DFT results

* hexagonal MoP: vdW-DF-cx average volume per atom 14.4 Å³/atom; vs experiment: volume 14.35 Å³/atom (diffraction)
* Cd2AsBr, freestanding sheet, +2.4% uniaxial strain in its plane, at right angles to a shortest lattice vector: LDA (VWN) calculated band gap E_g 0.00 eV
* Sr2TiRuO6 (space group I4/m): GGA-PBE E_form -2.50 eV atom⁻¹
* BaGa2ZrO6 (space group P4/mmm), on the lattice of BaAl2ZrO6: GGA-PBE electron band mass 0.58 m0